{"formula": "CrVBi2", "sg": "P-3m1", "case": "biaxially strained by +1.6% in the (0001) plane", "xc": "DFT (PBE)", "net magnetic moment [μB per atom]": 1.25}
{"formula": "HfNbGe4", "sg": "F222", "xc": "PET-MAD-S 1.6 (machine-learned potential)", "lowest optical phonon at the zone centre (negative if imaginary) [cm⁻¹]": 92.58}
{"formula": "AlBP2", "sg": "P-3m1", "case": "under 6 GPa pressure", "xc": "PBE+D3(BJ)", "lattice constant a [Å]": 3.190, "lattice constant c [Å]": 12.21, "density [g/cm³]": 3.079, "mean distance to the nearest neighbour [Å]": 2.072, "shortest distance from B to its first shell of neighbours [Å]": 1.902, "longest distance from B to its first shell of neighbours [Å]": 1.902}
{"formula": "cubic cadmium(II) sulfide", "sg": "F-43m", "case": "under uniaxial strain of +1.5% in the [001] direction", "measured": "unstrained CdS (sphalerite, F-43m): band gap = 2.42 eV (298 K)", "xc": "B3LYP", "computed smallest direct gap [eV]": 2.350}
{"formula": "Hg4CdSeTe4", "sg": "I-4", "xc": "DFT (PBE)", "formation energy [eV per atom]": -0.26}
{"formula": "CrSe2 (chromium diselenide)", "case": "2D sheet", "xc": "hybrid DFT (HSE06)", "largest spin moment on one atom [μB]": 3.069}
{"formula": "CoNi3Si4", "sg": "Pm", "case": "under uniaxial strain of +1% in the [010] direction", "xc": "CHGNet 0.3.0 (machine-learned potential)", "remark": "doubtful: it relaxed to a cell whose proportions differ from the given one's by over 8%", "energy relative to the unstrained cell [meV/atom]": 0.207, "uniaxial stress, positive in tension [GPa]": 0.695}
{"formula": "Sn2CGe", "sg": "R3m", "case": "biaxially strained by -1.5% in the (10-10) plane", "xc": "DFT (PBE)", "density of states within about 0.2 eV of the Fermi level [states/eV per atom]": 0.183, "mean Fermi velocity [10⁵ m/s]": 4.230, "energy relative to the unstrained cell [meV/atom]": 4.136, "mean in-plane stress, positive in tension [GPa]": -1.948}
{"formula": "NbTiN2", "sg": "R3m", "case": "keeping the HfTiN2 lattice", "measured": "Ti0.5Nb0.5N (alloy, Fm-3m): plasma energy = 8.57 eV (film, ellipsometry)", "xc": "DFT (PBEsol)", "remark": "doubtful", "Drude plasma energy (along c) [eV]": 4.568}
{"formula": "Nb2O5", "sg": "P2/m", "measured": "Nb2O5 (orthorhombic, Pbam): band gap = 3.5 eV", "xc": "DFT (PBEsol)", "computed smallest direct gap [eV]": 2.570}
{"formula": "CaTaNb2O6", "sg": "Amm2", "xc": "DFT (PBEsol)", "density of states within about 0.2 eV of the Fermi level [states/eV per atom]": 0.285}
{"formula": "Sc2GeSiO7", "sg": "Cm", "xc": "MACE-MPA-0 (machine-learned potential)", "formation energy [eV per atom]": -3.02}
{"formula": "ordered Sn0.25Ge0.375Si0.375", "sg": "P3m1", "xc": "DFT (PBE)", "lowest optical phonon at the zone centre (negative if imaginary) [cm⁻¹]": 39.60}
{"formula": "Mg2H2O3", "case": "2D sheet, strained +3% along both in-plane axes", "xc": "DFT (PBE)", "computed smallest direct gap [eV]": 2.762}
{"formula": "zinc-blende hafnium(IV) carbide", "sg": "F-43m", "case": "uniaxial strain ∥ [111]: +2.4%, transverse dimensions constant", "xc": "DFT (PBEsol)", "mean distance to the nearest neighbour [Å]": 2.177, "shortest distance from Hf to its first shell of neighbours [Å]": 2.177, "longest distance from Hf to its first shell of neighbours [Å]": 2.192}
{"formula": "VSSe", "case": "2D sheet", "xc": "DFT (PBE)", "largest spin moment on one atom [μB]": 0.915}
{"formula": "SrAl4", "sg": "I4/mmm", "case": "+3% biaxial strain in the (110) plane", "xc": "DFT (PBEsol)", "strain normal to the (110) plane [%]": -1.724}
{"formula": "TiNbSi2", "sg": "Cmmm", "case": "biaxially strained by +2.4% in the (001) plane", "xc": "PBE+SOC", "density of states within about 0.2 eV of the Fermi level [states/eV per atom]": 0.513}
{"formula": "CsAgF3", "sg": "I4/mcm", "xc": "DFT (r2SCAN)", "density of states within about 0.2 eV of the Fermi level [states/eV per atom]": 0.227}
{"formula": "La4Zr3O12", "sg": "R-3", "xc": "MACE-MPA-0 (machine-learned potential)", "volume [Å³ per atom]": 14.1}
{"formula": "wurtzite indium monoantimonide", "measured": "InSb (zincblende, F-43m): bulk modulus = 46 GPa", "xc": "DFT (PBE)", "bulk modulus [GPa]": 36}
{"formula": "Ba2TiVS6", "sg": "P-3m1", "case": "biaxially strained by +2.25% in the (0001) plane", "xc": "optB88-vdW", "computed band gap [eV]": 0.00}
{"formula": "HfSiC2", "sg": "P63mc", "case": "+1.6% biaxial strain in the (0001) plane", "xc": "WC", "mean electron effective mass [electron masses]": 0.33}
{"formula": "VSeTe", "sg": "P-6m2", "xc": "DFT-LDA", "density of states within about 0.2 eV of the Fermi level [states/eV per atom]": 0.968, "spin polarisation near the Fermi level [%]": -16.78, "largest spin moment on one atom [μB]": 0.518}
{"formula": "Cd2Zn2S3Se", "sg": "P3m1", "case": "under uniaxial strain of +3.6% in the [1-100] direction", "xc": "DFT (PBEsol)", "volume [Å³ per atom]": 23.0}
{"formula": "ScGe2TaO6", "sg": "P4/mmm", "xc": "DFT (PBE)", "mean electron effective mass [electron masses]": 0.25}
{"formula": "ordered Zr0.5Ti0.5N", "sg": "P4/mmm", "case": "under 6 GPa pressure", "xc": "DFT (PBE)", "remark": "without LO-TO splitting", "highest zone-center phonon frequency [cm⁻¹]": 573}
{"formula": "Sr2NbSnO6", "sg": "P4/mmm", "xc": "MACE-MPA-0 (machine-learned potential)", "elastic constant C44 [GPa]": 59.08, "Poisson's ratio (Hill average)": 0.269, "longitudinal speed of sound in a polycrystal [km/s]": 6.288, "transverse speed of sound in a polycrystal [km/s]": 3.534, "elastic Debye temperature [K]": 487.0}
{"formula": "KScHf2O6", "sg": "Pmm2", "xc": "LAK", "mean electron effective mass [electron masses]": 0.91}
{"formula": "BAs (boron monoarsenide)", "sg": "F-43m", "case": "keeping the BP lattice", "measured": "unstrained BAs (zinc blende, F-43m): highest zone-centre phonon = 698 cm⁻¹ (single crystal, 294 K, Raman spectroscopy)", "xc": "DFT (r2SCAN)", "remark": "without LO-TO splitting", "highest zone-center phonon frequency [cm⁻¹]": 815}
{"formula": "scheelite-type potassium tetraoxotechnetate(VII)", "case": "under 3 GPa pressure", "xc": "MACE-MPA-0 (machine-learned potential)", "lowest optical phonon at the zone centre (negative if imaginary) [cm⁻¹]": 81.01}
{"formula": "NbSiC2", "sg": "R3m", "case": "+5.4% shear deformation between [11-20] and [1-100]", "xc": "DFT (PBEsol)", "density of states within about 0.2 eV of the Fermi level [states/eV per atom]": 0.472, "mean Fermi velocity [10⁵ m/s]": 3.328}